Calculated properties

BaMn2HfO6 in R3 was studied in PBE, where its m_e* equals 2.70 m₀.
Within PBE, KCu₂NbSe₄ in Ama2 is found to have a cell volume per atom of 26.8 Å^3/atom. Measurements on KCu2NbSe4 (Ama2) find a volume of 25.42 Å³/atom (diffraction).
TaVS₅ in Pm (5 GPa) was studied in r²SCAN, where its density of states within about 0.2 eV of the Fermi energy equals 0.281 states/eV per atom.
Within PBE+U, InCu7O4 in P2/m (-1.5% biaxial strain in the (100) plane) (remark: doubtful) is found to have a hole eff. mass (directional harmonic avg.) of 0.877 m₀.
hexagonal InGaO3 in P63/mmc (-4.5% biaxial strain in the (11-20) plane) was studied in GW (G₀W₀@PBE), where its calculated direct band gap equals 3.776 eV. As measured, unstrained InGaO3 (β-Ga2O3 type, C2/m) has a band gap of 3.3 eV (approximate).
Within r²SCAN, K₅CuSe₃ in P6̄2m is found to have an E_f of -1.01 eV/atom.
Within PET-MAD-S 1.6+D3(BJ) (machine-learned potential), defect chalcopyrite CdAl2S4 in I-4 (+2% biaxial strain in the (110) plane) is found to have a cell volume per atom of 22.8 Å^3/atom. In experiments on unstrained CdAl2S4 (I-4), the volume is 22.82 Å³/atom (diffraction).
Within PBEsol, GaAlN₂ in Pmn2₁ (6 GPa) (remark: without LO-TO splitting) is found to have an ω_max(Γ) of 741 cm^-1.
Within rev-vdW-DF2, RbTeSeO₆ in Imma (in the unit cell of CsTeSeO₆) is found to have a density of states within about 0.4 eV of the Fermi energy of 0.095 states/eV per atom.
Ge3Si3N8 in Pm was studied in PBEsol+D3(BJ), where its m_e* equals 0.37 m₀.
Within PBE, LiAgTa₂O₆ in R32 (+3% (0001) biaxial strain) is found to have a calculated electronic band gap of 2.04 eV.
Hf₂SnSiO₈ in I4̄m2 was studied in LAK (remark: doubtful), where its hole eff. mass (directional harmonic avg.) equals 3.633 m₀.
TaNb₂N₃ in P6̄m2 (+2% axial strain in the [112̄0] direction) was studied in PBEsol, where its density of states within about 0.2 eV of the Fermi energy equals 0.088 states/eV per atom, its elastic strain energy equals 6.546 meV per atom and its tension-positive uniaxial stress equals 10.05 GPa.
Within HSE06, a two-dimensional (2D) nanosheet of Hf₃S₅Se is found to have a calculated direct band gap of 2.585 eV.
B2 MgAg in Pm-3m (+1.5% biaxial strain in the (111) plane) was studied in PBEsol (remark: without LO-TO splitting), where its ω_max(Γ) equals 212 cm^-1.
InBSb₂ in P3m1 was studied in MACE-MPA-0 (machine-learned potential), where its cell volume per atom equals 25.2 Å^3/atom.
RbAgO in I4/mmm (ε_biax = -1.5% in the (100) plane, all other strains zero) was studied in r²SCAN, where its ⟨d_NN⟩ equals 2.298 Å, its minimum first-shell coordination distance d_min of O equals 2.046 Å and its first-shell O bond distance (max.) equals 2.047 Å.
Within MACE-MPA-0 (machine-learned potential), TaNbWC₃ in Imm2 is found to have a frequency of the lowest Γ-point optical mode (negative values denote imaginary frequencies) of -42.82 cm^-1.
Within LDA, AgGaSeTe in P4mm is found to have an E_f of 0.07 eV/atom.
Within SevenNet-l3i5 (machine-learned potential), W2GeSiO8 in Imm2 is found to have a cell volume per atom of 10.7 Å^3/atom.
Within PBEsol, YIn₂N₃ in C2/c is found to have a cell volume per atom of 13.2 Å^3/atom.
Within MACE-MPA-0 (machine-learned potential), CuPt-ordered InGaAs₂ is found to have a bulk modulus B_0 of 53 GPa.
Within PET-MAD-S 1.6 (machine-learned potential), Mo₂Ru₂CP₃ in P3m1 (remark: without LO-TO splitting) is found to have an ω_max(Γ) of 446 cm^-1.
Within PBE, GaAlP₂ in P4̄m2 (in the unit cell of InAlP₂) is found to have a ⟨d_NN⟩ of 2.474 Å and an average nearest-neighbor distance at the 4-coordinate Ga site of 2.485 Å.